r2SCAN+rVV10 predicts that an Al-on-Ga substitution (AlGa) (next to 8 Ga, 2 La and 2 Sc) in Ga₆ScLa (P4/mmm) (1 in every 24 substituted) has an average DOS within approximately ±0.4 eV of the Fermi level of 0.416 states/eV per atom. PET-OMat-S (machine-learned potential) gives a (110)-oriented surface of NbZr₂HfN₄ (P4/mmm) (6.7 Å slab) a surface energy σ of 1.08 J/m². GGA-PBEsol predicts that a (010)-oriented surface of molybdenum diarsenide (Cmc2₁) (11.7 Å slab) has an average DOS within approximately ±0.2 eV of the Fermi level of 0.342 states/eV per atom. GAM predicts that Ba2RhAgN (P4/mmm) has an average DOS within approximately ±0.4 eV of the Fermi level of 0.455 states/eV per atom. SG4 predicts that a neutral Si vacancy defect (VSi) (next to 4 Si) in ordered Sn₀.₀₆₂₅Ge₀.₀₆₂₅Si₀.₈₇₅ (I-4m2) (relative to the pure elements, supercell of 32 atoms) has a formation energy of 3.07 eV. HSE gives NiPd₂Te₄ (C2/m) a calculated bandgap energy of 0.00 eV. DFT-LDA predicts that Hf substituting for Sc in wolframite-type ScNbO4 (P2/c) (1 in 4) has a calculated largest gap near EF of 3.354 eV and a calculated highest occupied to lowest unoccupied eigenvalue gap of 0.000 eV. Experimentally, undoped ScNbO4 (monoclinic wolframite-type, P2/c) has a band gap of 4.8 eV (powder, UV-vis diffuse reflectance). HSE predicts that a neutral P vacancy defect (VP) in rock-salt scandium phosphide (P-rich environment, 32 atoms per supercell) (remark: doubtful: it includes the strain energy of another functional's geometry) has a formation energy of 3.15 eV. HSE gives a (10-10)-oriented surface of Ta₂Zr (P6₃/mmc) (14.4 Å slab) a work function Φ of 3.87 eV. r²SCAN predicts that Pt₂SSe₂Te (P2₁) (remark: doubtful: it includes the strain energy of another functional's geometry) has an enthalpy of formation of -0.32 eV per atom. HSE12s predicts that a (10-10)-oriented surface of NiAs-type nickel polonide (3.6 Å slab) has an average DOS within approximately ±0.2 eV of the Fermi level of 0.357 states/eV per atom. HSE gives a (100)-oriented surface of Ga₅N₂P₃ (Imm2) (5.4 Å slab) an electron affinity (EA) of 4.21 eV.